[TM] BaCuGe3 (100) surface in I4mm, 9.0 Å thick film: theoretical band gap = 0.0 eV
[PET-OMat-S (machine-learned potential)] CrCo3 (111) surface in Pm-3m, 6.0 Å thick film: E_surf = 2.5 J m⁻²
[GGA-PBEsol] Lu2NiGa in P4/mmm: atomic volume = 19 A^3/atom
[optB88-vdW+U] tetragonal Fe2B in I4/mcm, O_B, 25% O doping: DOS within ~0.4 eV of EF = 0.318 states/eV per atom, spin polarization P close to the Fermi level = -29.60 %, net spin magnetisation per cell = 22.46 μB, largest local magnetic moment (spin contribution) = 2.937 μB
[GGA-PBEsol] In5Ga3As8 in R3, Si_Ga, substitution level 1/6: ΔE_sub = 0.9 eV
[GGA-PBEsol] MnFe3Ni8 in C2, Co substituting for Fe (next to 12 Ni), 1 in 12: DOS within ~0.4 eV of EF = 0.991 states/eV per atom, spin polarization P close to the Fermi level = -41.10 %, net spin magnetisation per cell = 64.73 μB, largest local magnetic moment (spin contribution) = 3.127 μB
[r²SCAN] Heusler Co2MnGa in Fm-3m, (110) surface, 6.0 Å film: theoretical band gap = 0.0 eV; vs experimental value: bulk Co2MnGa (L2_1 full Heusler, Fm-3m): band gap = 0 eV (metallic, no gap)
[HSE] Ag8As in I4/mmm: theoretical band gap = 0.0 eV
[OFR2] hexagonal NbB2, Mg_Nb, substitution level 1/8: DOS within ~0.4 eV of EF = 0.292 states/eV per atom
[r2SCAN+D3(BJ)] Ba2Pd6CuP in R-3m, Ag_Cu, substitution level 1/4: DOS within ~0.4 eV of EF = 0.363 states/eV per atom
[r²SCAN] Ni2Cu3Al3 in P-62m: unit-cell edge length a = 6.493 Å, lattice parameter c = 2.697 Å, mass density = 6.558 g/cm³, mean nearest-neighbour (NN) spacing = 2.455 Å, minimum interatomic distance = 2.398 Å
[PET-OMat-S (machine-learned potential)] Ti5Co4Pd in P4/mmm, neutral Ti vacancy (site 3 of 3), 40-atom cell, from the pure elements: formation energy = 1.8 eV